First-principles data

hexagonal Ta4WN5 [#187] by DFT (LDA) -> volume 10 Å³ per atom
tetragonal Sc2CrAuC [#123], at 4 GPa by DFT-r2SCAN -> volume 16 Å³ per atom
Pt3Cu [P4/mmm] by OFR2 -> density of states within about 0.4 eV of the Fermi level 1.217 states/eV per atom
cubic NaKInGaF6 [#216] by DFT-PBEsol -> mean electronic relative permittivity 2.754, long-wavelength refractive index (mean over directions) 1.660, birefringence (extraordinary less ordinary index) 0.000
rhombohedral GeIrF6 [#148] by DFT-HSE06 (remark: doubtful: it relaxed to a cell whose proportions differ from the given one's by over 8%) -> density of states within about 0.2 eV of the Fermi level 0.190 states/eV per atom
Pt5Al [P4/mmm] by EAM (force field) -> volume 15 Å³ per atom
α′-Ag3In, +1% uniaxial strain along [111] by LAK (remark: doubtful: the k-mesh, or the interpolation on it, may be too coarse) -> energy relative to the unstrained cell 0.036 meV/atom, uniaxial stress, positive in tension 0.284 GPa
Mg2ScWSO5 [P1] by DFT-PBEsol -> volume 12 Å³ per atom
tetragonal Zr4Cu [#139], on the lattice of Zr4Ag by DFT-PBEsol -> resistivity from phonons at 300 K (in the basal plane) 64.91 μΩ cm, resistivity from phonons at 300 K (along c) 84.42 μΩ cm, electron-phonon coupling constant λ 0.672, electrons' mean free path at 300 K 3.421 nm
hexagonal V4GaGeC2 [#187] by HSE12 -> theoretical band gap 0.0 eV
orthorhombic MgHg3Se2Te2 [#35] by GAM -> energy of formation -0.2 eV per atom
hexagonal TiZrSnC [#186] by rVV10 -> volume 17 Å³ per atom
tetragonal TaTi4C5 [#87] by PET-OMAD-S (machine-learned potential) -> energy of formation -0.9 eV per atom
MgLaNi2P2 [P-3m1] by MACE-MPA-0 (machine-learned potential) -> energy of formation -0.9 eV per atom
Pb3CdSe2Te2 [R3m] by DFT-r2SCAN -> lowest optical phonon at the zone centre (negative if imaginary) 32.96 cm⁻¹
monoclinic In2Ga2SbAs3 [#5] by optB88-vdW (remark: doubtful: it includes the strain energy of another functional's geometry) -> energy of formation -0.2 eV per atom
monoclinic InSnIBr2 [#12] by DFT-HSE06 -> theoretical band gap 2.2 eV
tetragonal Ge3Si [#115], at 4 GPa by DFT-PBEsol -> change in volume -4.620 %
monoclinic ScSb2Se2S2Br [#12] by optB88-vdW -> theoretical smallest direct gap 1.391 eV
orthorhombic WRuPtPd [#47] by DFT (LDA) -> density of states within about 0.2 eV of the Fermi level 0.905 states/eV per atom, mean Fermi velocity 3.141 10⁵ m/s
orthorhombic In5Sb3Se3 [#25] by DFT-PBEsol -> lowest optical phonon at the zone centre (negative if imaginary) 25.08 cm⁻¹
Sr3Sc2Cu2O5Te2 [I4/mmm] by DFT-HSE06 -> theoretical smallest direct gap 2.878 eV
cubic Bi3FeO [#221] by PBEsol+SOC (remark: not the ground state) -> theoretical band gap 0.0 eV
cubic Mn2CoAl [#216], -1.5% biaxial strain in the (110) plane by r2SCAN+rVV10 (remark: doubtful: the run may have ended in a false, metastable or unconverged electronic or spin state) -> net moment 2.0 μB per atom [experiment: Mn2CoAl (F-43m): net moment 0.482 μB/atom (on a polycrystal)]
monoclinic Cd2Si2P3As [#5] by DFT-r2SCAN -> hole mass (harmonic mean over directions) 0.259 m_e
monoclinic Pb4SSe2Te [#10] by TASK -> theoretical band gap 1.2 eV
monoclinic Mg6Hf2ZrIn3 [#12] by DFT-r2SCAN -> density of states within about 0.4 eV of the Fermi level 0.414 states/eV per atom
SnVS3Se [P3m1] by SCAN+rVV10 -> volume 21 Å³ per atom
orthorhombic In2S2Se [#44] by BEEF-vdW -> volume 29 Å³ per atom
monoclinic VNi [#11] by DFT (LDA) -> theoretical band gap 0.0 eV
Ru3Ni2Al5 [P2/m] by DFT-PBEsol (remark: without LO-TO splitting) -> top optical phonon 430 cm⁻¹
orthorhombic potassium aurate(III) [#63], +1.5% biaxial strain in the (001) plane by DFT-PBEsol -> energy relative to the unstrained cell 1.649 meV/atom, mean in-plane stress, positive in tension 0.889 GPa